DFT results

[optB88-vdW] Y2CoNi4Sn3 (P-4m2, #115): density of electronic states g(E) within roughly 0.2 eV on either side of the Fermi level = 0.927 states/eV per atom, degree of spin polarisation around EF = -24.11 %, highest spin moment of any atom = 1.499 μ_B
[M06-2X] AlSiSb (P3m1): calculated band gap = 2.50 eV
[r2SCAN meta-GGA] K2SnSeTe (P21/m) (remark: doubtful): strong-absorption onset (α = 10 μm⁻¹) = 1.675 eV, optical reflectance for 589 nm light = 18.12 %
[optB86b-vdW] A15 V3Au (Pm-3n): calculated band gap = 0.00 eV; vs observed: band gap = 0 eV (A15, a metal, no gap)
[r2SCAN meta-GGA] Ba2Sc2Sn2O (I4/mmm, #139): calculated band gap = 0.00 eV
[DD-RSH-CAM] CdSn3O4 (I4mm): calculated band gap = 0.87 eV
[DFT-LDA] MnFePtNi9 (P4mm): net magnetic moment μ = 0.94 μ_B/atom
[DFT (PBEsol)] Mg2LiAlSe4 (I-42m, #121): electron effective mass m* = 0.21 m_e
[r2SCAN meta-GGA] AlGaO3 (C2/c, #15): hole conductivity effective mass (directional harmonic mean) = 2.008 m_e
[DFT (PBEsol)] LiAg2VS3Se (Cm, #8): ΔEf = -0.60 eV per atom
[LDA+SOC] NiCrSb2 (P63/mmc, #194), lattice parameters set to NiWSb2 values: density of electronic states g(E) within roughly 0.2 eV on either side of the Fermi level = 0.821 states/eV per atom, highest spin moment of any atom = 2.494 μ_B, magnitude of the largest atomic orbital magnetic moment = 0.003 μ_B
[TM] Al4Ti3O12 (R-3): calculated direct gap Eg,dir = 2.878 eV
[r2SCAN meta-GGA] NaCa2Fe2N3 (Cc): net magnetic moment μ = 0.00 μ_B/atom
[r2SCAN meta-GGA] TaNi3 (Pmmn), -1% uniaxial strain along [100]: density of electronic states g(E) within roughly 0.2 eV on either side of the Fermi level = 0.589 states/eV per atom, strain energy per atom = 1.246 meV/atom, uniaxial stress (tension positive) = -3.173 GPa
[r2SCAN meta-GGA] Mn3N2 (I4/mmm), -1.5% uniaxial strain along [001] (remark: not the ground state): density of electronic states g(E) within roughly 0.2 eV on either side of the Fermi level = 0.558 states/eV per atom, degree of spin polarisation around EF = 2.98 %, highest spin moment of any atom = 3.062 μ_B; vs observed: unstrained Mn3N2 (I4/mmm): ordered moment = 3.4 μB (for Mn, 11 K, neutron powder diffraction)
[DFT (PBEsol)] In2Al2AsSb3 (Fmm2, #42): lowest Γ-point phonon frequency excluding acoustic modes (imaginary reported as negative) = 50.91 1/cm
[rev-vdW-DF2] InTa3Bi5 (P6/mmm), -3% biaxial strain in the (10-10) plane: density of electronic states g(E) within roughly 0.2 eV on either side of the Fermi level = 0.538 states/eV per atom
[revTPSS] NbAg3 (P4/nmm, #129) (remark: doubtful: it includes the strain energy of another functional's geometry): ΔEf = 0.06 eV per atom
[DFT (PBEsol)] Rb3NbCO8 (Cm): mean atomic volume = 17.1 Å3/atom
[DFT (PBEsol)] Ca5Ag4Al (P4/mmm, #123) (remark: doubtful): density of electronic states g(E) within roughly 0.2 eV on either side of the Fermi level = 0.694 states/eV per atom
[DFT (PBEsol)] Fe14CoNi (I4/mmm, #139): net magnetic moment μ = 2.22 μ_B/atom
[EAM (force field)] TaAlCo3Ni (R3m, #160) (remark: without LO-TO splitting): top zone-centre optical mode = 411 1/cm
[mBJ] CuS2O7 (P-1), at 9 GPa: highest spin moment of any atom = 0.867 μ_B
[HSE06 hybrid DFT] PbGe7 (P-4m2, #115) (remark: doubtful: it includes the strain energy of another functional's geometry): ΔEf = 0.11 eV per atom
[HSE06 hybrid DFT] CuFe2IO6 (R3, #146), lattice parameters set to CuNi2IO6 values: highest spin moment of any atom = 4.098 μ_B
[MACE-MPA-0 (machine-learned potential)] CoNi2InSb (P-6m2): bulk modulus B0 = 128 GPa
[r2SCAN meta-GGA] CeSi2 (I41/amd, #141) (remark: without LO-TO splitting): top zone-centre optical mode = 418 1/cm
[r2SCAN meta-GGA] Y4Zn2Al (R-3m, #166): crystal density = 4.850 g/cm3, nearest-neighbor distance averaged over all atoms = 3.024 Å, a = 5.005 Å, length of lattice vector c = 24.31 Å, average first-shell bond length around the Y site = 3.208 Å
[SG4] Ti5Au (C2/m, #12) (remark: doubtful: it includes the strain energy of another functional's geometry): ΔEf = -0.15 eV per atom
[PBE0-1/3] CsPbBr3 (R-3c, #167) (remark: doubtful: it includes the strain energy of another functional's geometry): relative total energy (Pnma phase taken as zero) = 3.19 meV/atom
[HSE06 hybrid DFT] MgGa2S4 (R3m, #160): crystal density = 3.580 g/cm3, nearest-neighbor distance averaged over all atoms = 2.383 Å, a = 7.255 Å, length of lattice vector c = 17.83 Å, S-site bond length averaged over the 4 nearest neighbours = 2.457 Å
[r2SCAN meta-GGA] Ce2CuO4 (I4/mmm, #139): mean atomic volume = 13.3 Å3/atom